Hg5Zn2Te7 (space group I-4m2)
functional: PET-OMat-S (machine-learned potential)
remark: without LO-TO splitting
highest-frequency Γ mode without LO–TO splitting: 166 cm⁻¹

Cu2IrHg (space group P4/mmm)
functional: HSE03
remark: without LO-TO splitting
highest-frequency Γ mode without LO–TO splitting: 203 cm⁻¹

GaAs (space group P42/mnm), +3.6% biaxial strain in the (001) plane
functional: Tersoff (force field)
remark: without LO-TO splitting
highest-frequency Γ mode without LO–TO splitting: 388 cm⁻¹
lab value: unstrained GaAs (F-43m): highest zone-centre phonon = 267.5 cm⁻¹ (zone-centre TO phonon)

Nb2TiSnS8 (space group No. 2), +1.5% uniaxial strain along [001]
functional: r²SCAN+D3(BJ)
remark: without LO-TO splitting
highest-frequency Γ mode without LO–TO splitting: 341 cm⁻¹

ordered In0.75Al0.25As (space group No. 156), +1.5% biaxial strain in the (0001) plane
functional: DFT-PBEsol
remark: without LO-TO splitting
highest-frequency Γ mode without LO–TO splitting: 339 cm⁻¹

BaCu2As2 (space group No. 129), +1.2% shear strain between [001] and [100]
functional: DFT-PBEsol
remark: without LO-TO splitting
highest-frequency Γ mode without LO–TO splitting: 198 cm⁻¹

WHfMoO6 (space group No. 1)
functional: DFT-PBEsol
remark: not the ground state; without LO-TO splitting
highest-frequency Γ mode without LO–TO splitting: 884 cm⁻¹

ordered Ga0.5Al0.5Sb (space group No. 10)
functional: PET-OMAD-S (machine-learned potential)
remark: without LO-TO splitting
highest-frequency Γ mode without LO–TO splitting: 369 cm⁻¹

RbCaSbI6 (space group No. 149)
functional: HISS+SOC
remark: without LO-TO splitting
highest-frequency Γ mode without LO–TO splitting: 187 cm⁻¹

Zr2PtCuAl4 (space group Amm2)
functional: DFT-PBEsol
remark: without LO-TO splitting
highest-frequency Γ mode without LO–TO splitting: 411 cm⁻¹

ordered W0.375Mo0.625 (space group No. 123)
functional: MACE-MPA-0 (machine-learned potential)
remark: without LO-TO splitting
highest-frequency Γ mode without LO–TO splitting: 254 cm⁻¹

LaZrC (space group Pmmn)
functional: PET-OMat-S (machine-learned potential)
remark: without LO-TO splitting
highest-frequency Γ mode without LO–TO splitting: 460 cm⁻¹

TiTaNb2Ge2 (space group No. 99)
functional: SevenNet-0 (machine-learned potential)
remark: without LO-TO splitting
highest-frequency Γ mode without LO–TO splitting: 267 cm⁻¹

CdLa3O (space group No. 221)
functional: optB88-vdW
remark: without LO-TO splitting
highest-frequency Γ mode without LO–TO splitting: 344 cm⁻¹

Li5PS (space group No. 123)
functional: PET-MAD-S 1.6+D3(BJ) (machine-learned potential)
remark: without LO-TO splitting
highest-frequency Γ mode without LO–TO splitting: 506 cm⁻¹

ordered Si0.75Ge0.25O2 (space group No. 47)
functional: DFT-PBEsol
remark: without LO-TO splitting
highest-frequency Γ mode without LO–TO splitting: 912 cm⁻¹

Y4AsP2Se (space group No. 10), +1.5% biaxial strain in the (001) plane, other dimensions held
functional: DFT-PBEsol
remark: without LO-TO splitting
highest-frequency Γ mode without LO–TO splitting: 294 cm⁻¹

SeOF2 (space group No. 11)
functional: PBEsol+D3
remark: doubtful: it relaxed to a cell whose proportions differ from the given one's by over 8%; without LO-TO splitting
highest-frequency Γ mode without LO–TO splitting: 931 cm⁻¹

Al4SbBi3 (space group No. 215)
functional: DFT-PBEsol
remark: without LO-TO splitting
highest-frequency Γ mode without LO–TO splitting: 318 cm⁻¹

Cd5S4Se (space group R3m)
functional: PET-OMat-S (machine-learned potential)
remark: without LO-TO splitting
highest-frequency Γ mode without LO–TO splitting: 279 cm⁻¹

ordered ZnTe0.5Se0.5 (space group No. 8), +0.8% biaxial strain in the (001) plane
functional: DFT-PBEsol
remark: without LO-TO splitting
highest-frequency Γ mode without LO–TO splitting: 235 cm⁻¹

LaPbSbO6 (space group No. 149)
functional: DFT-PBEsol
remark: without LO-TO splitting
highest-frequency Γ mode without LO–TO splitting: 643 cm⁻¹

ordered MgSi0.5Ge0.5Bi2 (space group No. 82)
functional: PET-OMat-S (machine-learned potential)
remark: without LO-TO splitting
highest-frequency Γ mode without LO–TO splitting: 279 cm⁻¹

ordered In0.5Ga0.5PO4 (space group No. 5)
functional: DFT (LDA)
remark: without LO-TO splitting
highest-frequency Γ mode without LO–TO splitting: 1145 cm⁻¹

rock-salt ZnO (space group No. 225), -1% uniaxial strain along [111]
functional: PBEsol+D4
remark: without LO-TO splitting
highest-frequency Γ mode without LO–TO splitting: 248 cm⁻¹
lab value: unstrained ZnO (P63mc): highest zone-centre phonon = 551.7 cm⁻¹ (single crystal, 10 K, inelastic neutron scattering)

AgCuIn2Te4 (space group No. 121), -2% biaxial strain in the (001) plane
functional: PET-OMat-S (machine-learned potential)
remark: without LO-TO splitting
highest-frequency Γ mode without LO–TO splitting: 171 cm⁻¹

Sr2Zn3CdO6 (space group C2), on the lattice of Ba2Zn3CdO6
functional: DFT-r2SCAN
remark: without LO-TO splitting
highest-frequency Γ mode without LO–TO splitting: 585 cm⁻¹

BaMg2P2 (space group No. 139)
functional: DFT-r2SCAN
remark: without LO-TO splitting
highest-frequency Γ mode without LO–TO splitting: 354 cm⁻¹

infinite-layer SrCuO2 (space group No. 123), +0.8% biaxial strain in the (001) plane
functional: DFT-PBEsol
remark: without LO-TO splitting
highest-frequency Γ mode without LO–TO splitting: 490 cm⁻¹
lab value: unstrained SrCuO2 (Cmcm): highest zone-centre phonon = 580 cm⁻¹ (single crystal, polarized far-infrared reflectivity fit)

TaTi2SiC4 (space group No. 156), -0.8% uniaxial strain along [0001]
functional: DFT-r2SCAN
remark: without LO-TO splitting
highest-frequency Γ mode without LO–TO splitting: 773 cm⁻¹

Cd2Zn4Se4STe (space group No. 1)
functional: DFT-PBEsol
remark: without LO-TO splitting
highest-frequency Γ mode without LO–TO splitting: 304 cm⁻¹

TiMo2CN2 (space group P3m1)
functional: DFT-PBEsol
remark: without LO-TO splitting
highest-frequency Γ mode without LO–TO splitting: 733 cm⁻¹